DFT results

DFT (PBE) gives TiCrAlC [P-3m1, No. 164] an a-axis lattice constant of 2.962 Å, a lattice parameter c of 13.12 Å, a density ρ of 4.626 g/cc, a ⟨d_NN⟩ of 2.193 Å and a closest atom–atom distance of 1.990 Å.

DFT (LDA) predicts that InGaN2 [P3m1, No. 156] (under +0.75% of biaxial strain in the (0001) plane (on the ordered crystal's own axes)) has an a-axis lattice constant of 3.349 Å and a lattice parameter c of 5.419 Å.

DFT (PBE) gives an aluminum-for-zinc substitution (Al_Zn) in CdZnSeTe [R3m, No. 160] (14.3% Al) an a-axis lattice constant of 4.367 Å, a lattice parameter c of 21.65 Å, a ⟨d⟩ from the doped site to its 4 NNs of 2.567 Å and a ΔV_atom/V_atom of 0.997 %.

DFT (r2SCAN) predicts that a nitrogen-for-oxygen substitution (N_O) (next to 1 Pd) in Sr2PdO3 [Immm, No. 71] (1 in 15) has an a-axis lattice constant of 3.540 Å, a b-axis lattice constant of 4.019 Å, a lattice parameter c of 12.85 Å, a mean distance between the dopant and the closest atom of 1.945 Å and a ΔV_atom/V_atom of 0.585 %.

DFT (r2SCAN) gives a germanium-for-arsenic substitution (Ge_As) (site 1 of 2) in Pd2As [P-62m, No. 189] (11.1% Ge) an a-axis lattice constant of 6.682 Å, a lattice parameter c of 3.632 Å, a ⟨d⟩ from the doped site to its 9 NNs of 2.615 Å and a ΔV_atom/V_atom of -0.405 %.

DFT (PBEsol) gives a palladium-for-nickel substitution (Pd_Ni) (8-fold site) in CaCu5-type lanthanum pentanickel (1 in 30) an a-axis lattice constant of 4.926 Å, a lattice parameter c of 3.932 Å, a ⟨d⟩ from the doped site to its 8 NNs of 2.539 Å and a ΔV_atom/V_atom of 1.092 %.

DFT (PBEsol) predicts that an yttrium-for-hafnium substitution (Y_Hf) in HfNF [F-43m, No. 216] (1 in 16) has an a-axis lattice constant of 5.147 Å, a ⟨d⟩ from the doped site to its 8 NNs of 2.311 Å and a ΔV_atom/V_atom of 1.224 %.

DFT (PBEsol) gives CaGa [Cmcm] an a-axis lattice constant of 3.946 Å, a b-axis lattice constant of 11.47 Å, a lattice parameter c of 4.383 Å, a density ρ of 3.676 g/cc, a ⟨d_NN⟩ of 2.886 Å and a closest atom–atom distance of 2.684 Å. In the lab, it shows a = 4.193, b = 11.447, c = 4.385 Å (diffraction, on the paper's own axes).

DFT (LDA) predicts that ZrTiN2 [R-3m] has an a-axis lattice constant of 3.082 Å and a lattice parameter c of 30.27 Å.

DFT (PBEsol) predicts that a zinc-for-palladium substitution (Zn_Pd) in Au2PdSn3 [P-3m1, No. 164] (16.7% Zn) has an a-axis lattice constant of 4.243 Å, a lattice parameter c of 16.59 Å, a ⟨d⟩ from the doped site to its 8 NNs of 2.776 Å and a ΔV_atom/V_atom of 0.753 %.

DFT (PBEsol) predicts that SrIr2 [Fd-3m, No. 227] has an a-axis lattice constant of 7.647 Å. Measurements on SrIr2 (Fd-3m) find a = 7.7 Å (C15).

DFT (PBE) predicts that a sulfur-for-iodine substitution (S_I) in Na3Cl2I [P-3m1, No. 164] (1 in 4) has an a-axis lattice constant of 4.135 Å, a lattice parameter c of 10.41 Å, a ⟨d⟩ from the doped site to its 6 NNs of 2.968 Å and a ΔV_atom/V_atom of -3.682 %.

DFT (PBEsol) predicts that SnGeSi [Cm] has an a-axis lattice constant of 13.71 Å, a b-axis lattice constant of 4.156 Å, a lattice parameter c of 5.891 Å, a density ρ of 4.796 g/cc, a ⟨d_NN⟩ of 2.456 Å and a lattice angle β of the conventional cell of 115.1 degrees.

DFT (PBE) gives IrCo3 [Cmc21, No. 36] an a-axis lattice constant of 8.292 Å, a b-axis lattice constant of 5.134 Å, a lattice parameter c of 4.494 Å, a density ρ of 12.81 g/cc, a ⟨d_NN⟩ of 2.524 Å and a closest atom–atom distance of 2.522 Å.

DFT (r2SCAN) predicts that an aluminum-for-gallium substitution (Al_Ga) (site 6 of 6) in Ga6AsSb5 [Cm, No. 8] (1 in 18) has an a-axis lattice constant of 15.92 Å, a b-axis lattice constant of 4.276 Å, a lattice parameter c of 10.20 Å, a ⟨d⟩ from the doped site to its 4 NNs of 2.668 Å and a ΔV_atom/V_atom of 0.004 %.

DFT (PBEsol) predicts that wurtzite GaN [P63mc] has an a-axis lattice constant of 3.183 Å and a lattice parameter c of 5.185 Å. Measurements on GaN (P63mc) find a = 3.189, c = 5.185 Å (wurtzite, 298 K).

DFT (PBE) predicts that AuCu5 [P2/m, No. 10] has an a-axis lattice constant of 4.535 Å, a b-axis lattice constant of 2.711 Å, a lattice parameter c of 6.405 Å, a density ρ of 10.86 g/cc, a ⟨d_NN⟩ of 2.569 Å and a lattice angle β of the conventional cell of 91.11 degrees.

DFT (PBEsol) predicts that a gallium-for-tin substitution (Ga_Sn) in a sheet of HfSnMoS6 (1 in 4) has an a-axis lattice constant of 6.174 Å, a thickness between the outermost atoms of 3.215 Å, a ⟨d⟩ from the doped site to its 6 NNs of 2.606 Å and an areal strain based on area per atom of -1.539 %.

rev-vdW-DF2 gives Mo substituting for Zr in ZrTe5 [Cmcm] (1 in 6) an a-axis lattice constant of 3.952 Å, a b-axis lattice constant of 14.57 Å, a lattice parameter c of 13.75 Å, a ⟨d⟩ from the doped site to its 8 NNs of 2.859 Å and a ΔV_atom/V_atom of -1.325 %.

DFT (PBE) predicts that wurtzite magnesium telluride (under -0.75% of biaxial strain in the (0001) plane) has an a-axis lattice constant of 4.572 Å and a lattice parameter c of 7.547 Å. Experiment gives unstrained MgTe (wurtzite, P63mc) a = 4.52, c = 7.33 Å.

DFT (PBEsol) predicts that HgMg3S2Te2 [P3m1, No. 156] has an a-axis lattice constant of 4.305 Å, a lattice parameter c of 13.94 Å, a density ρ of 4.398 g/cc, a ⟨d_NN⟩ of 2.565 Å and a closest atom–atom distance of 2.442 Å.

DFT (PBEsol) gives a gold-for-nickel substitution (Au_Ni) (next to 4 Fe, 4 Ni and 4 Pt) in MnFe2Pt4Ni5 [P4mm, No. 99] (20% Au) an a-axis lattice constant of 3.798 Å, a lattice parameter c of 10.82 Å, a ⟨d⟩ from the doped site to its 12 NNs of 2.676 Å and a ΔV_atom/V_atom of 4.390 %.

DFT (PBEsol) predicts that Sc2In2AlN5 [Imm2] has an a-axis lattice constant of 3.150 Å, a b-axis lattice constant of 4.535 Å, a lattice parameter c of 15.75 Å, a density ρ of 6.148 g/cc, a ⟨d_NN⟩ of 2.183 Å and a closest atom–atom distance of 2.073 Å.

DFT (PBEsol) predicts that Al2Ni [P-3m1, No. 164] has an a-axis lattice constant of 2.782 Å and a lattice parameter c of 6.054 Å.